{"formula": "TiPtZn2", "sg": "Fm-3m, No. 225", "xc": "MACE-MPA-0 (machine-learned potential)", "bulk modulus [GPa]": 140}
{"formula": "3C-SiC", "sg": "F-43m, No. 216", "case": "-1.5% strain along [001], no Poisson relaxation", "xc": "PBE+D3(BJ)", "remark": "without LO-TO splitting", "highest zone-center phonon [cm-1]": 810, "expt.": "unstrained SiC (3C (zinc blende), F-43m): highest zone-centre phonon = 797.5 cm⁻¹ (292 K, FTIR reflectance)"}
{"formula": "BaSrMgReO6", "sg": "F-43m, No. 216", "xc": "PET-OMat-S (machine-learned potential)", "lowest optical phonon at the zone centre (negative if imaginary) [cm⁻¹]": 54.82}
{"formula": "AuBi", "sg": "P4/mmm, No. 123", "xc": "GGA-PBEsol", "calculated band gap [eV]": 0.0}
{"formula": "CuAl5", "sg": "P-3m1", "case": "-1.5% uniaxial strain along [0001]", "xc": "optB86b-vdW", "density of states within about 0.4 eV of the Fermi level [states/eV per atom]": 0.364, "uniaxial stress, positive in tension [GPa]": -1.666}
{"formula": "PbFCl-type LaOCl", "case": "under biaxial strain of +1.5% in the (100) plane", "xc": "HSE06@PBE", "calculated band gap [eV]": 6.5}
{"formula": "ZrSnSe4", "case": "2D form, in-plane uniaxial ε = +2.4%, ⊥ shortest lattice translation", "xc": "r²SCAN", "calculated band gap [eV]": 0.0}
{"formula": "TiSnPt2S8", "sg": "C2/m, No. 12", "xc": "GFN1-xTB (tight binding)", "remark": "doubtful: it relaxed to a cell whose proportions differ from the given one's by over 8%", "calculated band gap [eV]": 0.5}
{"formula": "CaPd2As2", "sg": "I4/mmm, No. 139", "case": "-4.5% (001) biaxial strain, out-of-plane dimension fixed", "xc": "rSCAN", "density of states within about 0.2 eV of the Fermi level [states/eV per atom]": 0.365, "energy relative to the unstrained cell [meV/atom]": 55.80, "mean in-plane stress, positive in tension [GPa]": -11.70}
{"formula": "NiCoAl", "sg": "F-43m", "case": "-0.75% biaxial strain in the (001) plane", "xc": "GGA-PBE", "volume [Å³/atom]": 14}
{"formula": "hcp Ag", "case": "relaxed from hcp", "xc": "LDA (VWN)", "remark": "doubtful", "mean Fermi velocity [10⁵ m/s]": 12.68}
{"formula": "wurtzite BeTe", "case": "under biaxial strain of -3.6% in the (0001) plane", "xc": "GGA-PBE", "lowest optical phonon at the zone centre (negative if imaginary) [cm⁻¹]": 67.49, "mean electronic relative permittivity": 7.545, "expt.": "unstrained BeTe (zinc blende, F-43m): electronic permittivity = 7 (298 K, infrared reflection)"}
{"formula": "L12 Fe3Pt", "sg": "Pm-3m", "case": "+2.4% biaxial strain in the (001) plane, other dimensions held", "xc": "GGA-PBEsol", "density of states within about 0.2 eV of the Fermi level [states/eV per atom]": 1.124, "mean Fermi velocity [10⁵ m/s]": 3.100, "spin polarisation near the Fermi level [%]": -60.40, "largest spin moment on one atom [μB]": 2.717, "energy relative to the unstrained cell [meV/atom]": 15.96, "mean in-plane stress, positive in tension [GPa]": 8.334, "expt.": "unstrained Fe3Pt (Pm-3m): ordered moment = 2.7 μB (for Fe)"}
{"formula": "GaSe", "sg": "C2/m, No. 12", "xc": "r2SCAN+D3(BJ)", "density [g/cm³]": 4.919, "mean distance to the nearest neighbour [Å]": 2.451, "lattice constant a [Å]": 10.10, "lattice constant b [Å]": 3.777, "lattice constant c [Å]": 5.476, "β of the conventional cell [°]": 106.0, "expt.": "GaSe (hexagonal): density = 5.03 g/cm³ (300 K)"}
{"formula": "211 MAX phase V2AlC", "xc": "GGA-PBEsol", "density of states within about 0.2 eV of the Fermi level [states/eV per atom]": 0.552}
{"formula": "TaMnB4", "sg": "R3m, No. 160", "case": "under biaxial strain of +2% in the (0001) plane", "xc": "GGA-PBEsol", "volume [Å³/atom]": 9}
{"formula": "Mo2SSe2Te", "sg": "P3m1", "case": "+0.75% biaxial strain in the (0001) plane", "xc": "PBE+D3(BJ)", "calculated smallest direct gap [eV]": 1.364}
{"formula": "Pb2SnTiO6", "sg": "Amm2, No. 38", "case": "under biaxial strain of -1% in the (001) plane", "xc": "PET-OMAD-S (machine-learned potential)", "volume [Å³/atom]": 13}
{"formula": "CoPd2Si6", "sg": "P-3m1, No. 164", "xc": "GGA-PBEsol", "density [g/cm³]": 5.583, "mean distance to the nearest neighbour [Å]": 2.360, "lattice constant a [Å]": 3.899, "lattice constant c [Å]": 9.947, "mean distance from the Pd site to its 8 nearest neighbours [Å]": 2.469}
{"formula": "ordered Ba0.5Ca0.5Hf0.5Zr0.5O3", "sg": "I-4, No. 82", "case": "under biaxial strain of +1% in the (100) plane", "xc": "r²SCAN", "calculated band gap [eV]": 4.3}
{"formula": "LiPdSi2", "sg": "Cmcm, No. 63", "xc": "GGA-PBE", "density of states within about 0.2 eV of the Fermi level [states/eV per atom]": 0.401}
{"formula": "antifluorite Li2Te", "sg": "Fm-3m", "xc": "PBE+D3(BJ)", "bulk modulus [GPa]": 30}
{"formula": "CoPd", "sg": "R-3m, No. 166", "case": "-1.5% uniaxial strain parallel to [0001]", "xc": "GGA-PBEsol", "density of states within about 0.2 eV of the Fermi level [states/eV per atom]": 1.081, "mean Fermi velocity [10⁵ m/s]": 3.553, "spin polarisation near the Fermi level [%]": -74.21, "largest spin moment on one atom [μB]": 1.901, "energy relative to the unstrained cell [meV/atom]": 3.207, "uniaxial stress, positive in tension [GPa]": -5.222, "expt.": "unstrained Co0.5Pd0.5 (alloy, Fm-3m): ordered moment = 1.97 μB (for Co, magnetic diffuse neutron scattering)"}
{"formula": "Ag3CuCo2Sn2", "sg": "Amm2", "case": "+3% uniaxial strain along [100]", "xc": "CHGNet 0.3.0 (machine-learned potential)", "energy relative to the unstrained cell [meV/atom]": 3.509, "uniaxial stress, positive in tension [GPa]": 2.190}